TiFeP (space group P-62m) by MACE-MPA-0 (machine-learned potential) → mean atomic volume 12.1 A^3/atom
InGa2AlAs4 (space group C2) by r2SCAN → mean atomic volume 24.1 A^3/atom
Pb4SnSe4Te (space group Cm) by r2SCAN → mean atomic volume 30.0 A^3/atom
Au2AgCuIn (space group R3m) by r2SCAN → mean atomic volume 17.4 A^3/atom
Ba2SrMg (space group P4mm) by MACE-MPA-0 (machine-learned potential) → mean atomic volume 49.7 A^3/atom
Pt7SnSb2 (space group I4/mmm) by PET-OMat-S (machine-learned potential) → mean atomic volume 18.6 A^3/atom
NbMoSe4 (space group Cm) by r2SCAN+D3(BJ) → mean atomic volume 21.1 A^3/atom
InGa2AlS6 (space group C2/c) by SevenNet-l3i5+D3(BJ) (machine-learned potential) → mean atomic volume 20.2 A^3/atom
HgTl2SnI4 (space group C2/m) by r2SCAN → mean atomic volume 39.8 A^3/atom
MnCu3Fe2Ge6 (space group C2/m) by r2SCAN → mean atomic volume 15.1 A^3/atom
GdPdAl (space group P-62m) by PBEsol → mean atomic volume 19.6 A^3/atom
Ti6PdSb (space group Pm-3) by r2SCAN-L → mean atomic volume 16.9 A^3/atom
UWB4 (space group Cmmm) by PBEsol → mean atomic volume 10.2 A^3/atom
Ti2Rh8ZnIn3Ga2 (space group I4/mmm) by r2SCAN → mean atomic volume 14.9 A^3/atom
CaSb (space group P63/mmc) by PET-OMat-S (machine-learned potential) → mean atomic volume 32.9 A^3/atom
cubic CaGeO3 perovskite by AFQMC → mean atomic volume 10.4 A^3/atom; vs expt.: CaGeO3 (Pnma): volume 10.32 Å³/atom (diffraction)
LaRh (space group P2_1/m) by HSE06 → mean atomic volume 23.5 A^3/atom
Ir5RhCo10 (space group C222) by r2SCAN → mean atomic volume 12.4 A^3/atom
Sr2PbZr3F18 (space group Immm) by r2SCAN → mean atomic volume 22.0 A^3/atom
Ba2MgSn6 (space group P-3m1) by PET-MAD-S 1.6 (machine-learned potential) → mean atomic volume 30.3 A^3/atom
RuCo2NiRh2Al6 (space group Pmm2) by HISS → mean atomic volume 12.1 A^3/atom
TiMoN (space group P4/nmm) by HSE06 → mean atomic volume 11.6 A^3/atom
NiZn2Al6 (space group P-62m) by r2SCAN → mean atomic volume 15.0 A^3/atom
Cu2CoSiO5 (space group C2/m) by PBEsol (remark: doubtful) → mean atomic volume 11.1 A^3/atom
PtIn (space group Pm-3m) by SevenNet-l3i5 (machine-learned potential) → mean atomic volume 18.4 A^3/atom
Mn3Rh2Se8 (space group C2/m) by HSE06 (remark: not the ground state) → mean atomic volume 22.4 A^3/atom
ZrMo6P4 (space group P-6m2) by PBEsol → mean atomic volume 14.6 A^3/atom
TiHfPd6 (space group P4/mmm) by PBEsol → mean atomic volume 14.9 A^3/atom
MnRhNiGa (space group F-43m) by r2SCAN → mean atomic volume 13.0 A^3/atom
Nb2Mo3 (space group C2/m) by PET-OMat-S (machine-learned potential) → mean atomic volume 16.7 A^3/atom
Ru5PdGa6 (space group Immm) by PBEsol → mean atomic volume 13.5 A^3/atom
Rb3K3Cd6As4P2 (space group C2/m) by r2SCAN → mean atomic volume 30.3 A^3/atom